BLYP run on HfZrN2 (P4/mmm) finished: N(E) within ~0.2 eV of EF = 0.335 states/eV per atom, mean Fermi speed = 9.543 10⁵ m/s
PBE run on trigonal Bi1 Cu1 S2 (No. 156) finished: N(E) within ~0.2 eV of EF = 0.551 states/eV per atom
PBE run on IrAgCd4Al2 (R3m), on the lattice of IrAgCd4In2 finished: N(E) within ~0.2 eV of EF = 0.360 states/eV per atom
PBEsol run on cubic Al4 Co1 Ni3 (No. 229) finished: N(E) within ~0.2 eV of EF = 0.563 states/eV per atom, spin polarisation near the Fermi level = -18.48 %, maximum atom-resolved spin moment = 0.584 μB
PW91 run on omega-Ti finished: N(E) within ~0.2 eV of EF = 0.976 states/eV per atom, mean Fermi speed = 2.171 10⁵ m/s, Voigt–Reuss–Hill shear modulus = 62.93 GPa, modulus of elasticity (Hill average) = 160.6 GPa, single-crystal elastic constant C11 = 206.8 GPa, single-crystal elastic constant C12 = 89.50 GPa [measured: shear modulus = 60 GPa (polycrystal, resonant ultrasound), Young's modulus = 152 GPa (polycrystal, resonant ultrasound), C11 = 178.9 GPa (300 K, measured polycrystal stiffness), C12 = 90.2 GPa (300 K, measured polycrystal stiffness)]
PBE run on tetragonal Co2 Hf1 Si2 (No. 139), at 4 GPa finished: N(E) within ~0.2 eV of EF = 0.503 states/eV per atom
LDA run on Mg2Al5 (C2/m), on the lattice of In2Al5 finished: N(E) within ~0.2 eV of EF = 0.433 states/eV per atom
revPBE+D3(BJ) run on CdHgSbCl (P3m1), at 0.5 GPa finished: N(E) within ~0.2 eV of EF = 0.227 states/eV per atom
LDA run on trigonal Br1 Sb1 Zn2 (No. 156) finished: N(E) within ~0.2 eV of EF = 0.173 states/eV per atom
LDA run on CrTaSe4 (P-6m2) (remark: doubtful: a missing or small moment may come from starting with too little spin, or none) finished: N(E) within ~0.2 eV of EF = 0.474 states/eV per atom
PBE run on orthorhombic Hf1 Si2 Ta1 (No. 59), in the unit cell of ZrHfSi₂ finished: N(E) within ~0.2 eV of EF = 0.466 states/eV per atom
LDA run on cubic O2 V1 (No. 225), at 6 GPa finished: N(E) within ~0.2 eV of EF = 0.643 states/eV per atom, mean Fermi speed = 1.520 10⁵ m/s, spin polarisation near the Fermi level = 99.99 %, maximum atom-resolved spin moment = 0.977 μB
revTPSS run on rhombohedral C1 Hf1 N1 Ti1 (No. 160) finished: N(E) within ~0.2 eV of EF = 0.301 states/eV per atom, mean Fermi speed = 6.662 10⁵ m/s
PBE run on cubic NbN finished: N(E) within ~0.2 eV of EF = 0.464 states/eV per atom, mean Fermi speed = 8.360 10⁵ m/s, Voigt–Reuss–Hill shear modulus = 131.5 GPa, modulus of elasticity (Hill average) = 345.4 GPa, energy relative to the WC-type phase = 173.9 meV/atom, νH = 0.314 [measured: shear modulus = 165 GPa (Voigt average of elastic constants measured by neutron scattering), Young's modulus = 360 GPa (cubic, 298 K), Poisson's ratio = 0.26 (sound velocity)]
PBE+SOC run on tetragonal Hf1 Ni2 Si2 (No. 139), +1.2% (001) biaxial strain finished: N(E) within ~0.2 eV of EF = 0.510 states/eV per atom
PBE run on B2 YZn, +2% (111) biaxial strain, out-of-plane dimension fixed finished: N(E) within ~0.2 eV of EF = 1.133 states/eV per atom, mean Fermi speed = 3.087 10⁵ m/s, strain energy = 7.957 meV/atom, mean biaxial stress (tension positive) = 2.708 GPa
PBE run on S4 Sn1 V1, two-dimensional crystal, biaxial strain ε∥ = +1.5% finished: N(E) within ~0.2 eV of EF = 0.393 states/eV per atom, spin polarisation near the Fermi level = 65.86 %, maximum atom-resolved spin moment = 0.737 μB, strain energy = 4.253 meV/atom, average in-plane stress (tensile positive) = 1.214 N/m
PBEsol run on cubic Pb3 Y1 (No. 221) (remark: doubtful: the k-mesh, or the interpolation on it, may be too coarse) finished: N(E) within ~0.2 eV of EF = 0.510 states/eV per atom, mean Fermi speed = 6.109 10⁵ m/s
WC run on BaSn (Cmcm) finished: N(E) within ~0.2 eV of EF = 0.407 states/eV per atom
r2SCAN run on rhombohedral Ag1 Al3 Ni1 (No. 160) finished: N(E) within ~0.2 eV of EF = 0.464 states/eV per atom
PBE run on cubic Ag1 Cd1 (No. 221) finished: N(E) within ~0.2 eV of EF = 0.262 states/eV per atom
PBEsol run on tetragonal C3 Ni1 P4 (No. 121), at 4 GPa (remark: doubtful) finished: N(E) within ~0.2 eV of EF = 0.047 states/eV per atom
PBE run on tetragonal Hf1 Ru2 Y1 (No. 123), -1.2% (001) biaxial strain finished: N(E) within ~0.2 eV of EF = 0.413 states/eV per atom, mean Fermi speed = 6.829 10⁵ m/s, strain energy = 5.756 meV/atom, mean biaxial stress (tension positive) = -3.880 GPa
rev-vdW-DF2 run on trigonal Nb1 S2 Se4 Ti2 (No. 156) finished: N(E) within ~0.2 eV of EF = 0.420 states/eV per atom
LDA run on bcc Mo finished: N(E) within ~0.2 eV of EF = 0.627 states/eV per atom, mean Fermi speed = 8.069 10⁵ m/s, Voigt–Reuss–Hill shear modulus = 126.1 GPa, modulus of elasticity (Hill average) = 330.5 GPa, single-crystal elastic constant C11 = 507.3 GPa, single-crystal elastic constant C12 = 181.9 GPa [measured: shear modulus = 116 GPa (bcc), Young's modulus = 324 GPa (wire), C11 = 463.7 GPa (single crystal, 273 K), C12 = 176 GPa (bcc)]
PBE run on rhombohedral Ge1 S2 Zn1 (No. 166) finished: N(E) within ~0.2 eV of EF = 0.057 states/eV per atom
PBE run on HfPtGe2 (Pmn21), -1% biaxial strain in the (001) plane finished: N(E) within ~0.2 eV of EF = 0.383 states/eV per atom, strain energy = 1.954 meV/atom, mean biaxial stress (tension positive) = -1.678 GPa
LDA (VWN) run on hcp Mg (P63/mmc), at 6 GPa (remark: doubtful) finished: N(E) within ~0.2 eV of EF = 0.343 states/eV per atom
PBE run on Heusler TiCo₂Mn finished: N(E) within ~0.2 eV of EF = 0.490 states/eV per atom, mean Fermi speed = 2.852 10⁵ m/s, Voigt–Reuss–Hill shear modulus = 80.03 GPa, modulus of elasticity (Hill average) = 207.7 GPa, single-crystal elastic constant C11 = 241.0 GPa, single-crystal elastic constant C12 = 135.6 GPa
PBE run on tetragonal Co3 Ti1 (No. 139) finished: N(E) within ~0.2 eV of EF = 1.264 states/eV per atom, mean Fermi speed = 2.202 10⁵ m/s, spin polarisation near the Fermi level = -67.92 %, maximum atom-resolved spin moment = 1.221 μB
WC run on hexagonal Mo1 N2 Zr1 (No. 187), at 7.5 GPa finished: N(E) within ~0.2 eV of EF = 0.523 states/eV per atom
AM05 run on orthorhombic O4 Ta1 V1 (No. 65), at 20 GPa finished: N(E) within ~0.2 eV of EF = 0.566 states/eV per atom, spin polarisation near the Fermi level = 86.20 %, maximum atom-resolved spin moment = 1.426 μB